## orthorhombic phosphorus in Cmce, +1% biaxial strain parallel to (010)
PBE+D3(BJ) results
remark: without LO-TO splitting
highest phonon wavenumber at q = 0 (without LO–TO splitting): 454 cm-1
lab value: unstrained P (orthorhombic A17 black phosphorus, Cmce): highest zone-centre phonon = 467 cm⁻¹ (Raman)

## vanadium diselenide, two-dimensional (2D) nanosheet, -1% in-plane biaxial strain
SevenNet-0 (machine-learned potential) results
remark: without LO-TO splitting
highest phonon wavenumber at q = 0 (without LO–TO splitting): 276 cm-1

## rhombohedral zinc silicon nitride in R3m
DFT (LDA) results
remark: without LO-TO splitting
highest phonon wavenumber at q = 0 (without LO–TO splitting): 1013 cm-1

## CsCl-type CaTl in Pm-3m, +2.25% shear strain between [001] and [110]
PBE+D3(BJ) results
remark: without LO-TO splitting
highest phonon wavenumber at q = 0 (without LO–TO splitting): 145 cm-1

## orthorhombic B4N3P in Imm2
GFN1-xTB (tight binding) results
remark: without LO-TO splitting
highest phonon wavenumber at q = 0 (without LO–TO splitting): 1496 cm-1

## h-MgO in P63/mmc, -1.6% biaxial strain in the (11-20) plane
PET-OMat-S (machine-learned potential) results
remark: without LO-TO splitting
highest phonon wavenumber at q = 0 (without LO–TO splitting): 553 cm-1
lab value: unstrained MgO (rocksalt, Fm-3m): highest zone-centre phonon = 401 cm⁻¹ (powder, IR absorption)

## CsI in Fm-3m, +3% biaxial strain in the (001) plane, other dimensions held
PBE+D3(BJ) results
remark: without LO-TO splitting
highest phonon wavenumber at q = 0 (without LO–TO splitting): 66 cm-1
lab value: unstrained CsI (Pm-3m): highest zone-centre phonon = 63.7 cm⁻¹ (give or take 1.7)

## hexagonal Ti2Ga in P63/mmc, external pressure of 5 GPa
DFT (LDA) results
remark: without LO-TO splitting
highest phonon wavenumber at q = 0 (without LO–TO splitting): 322 cm-1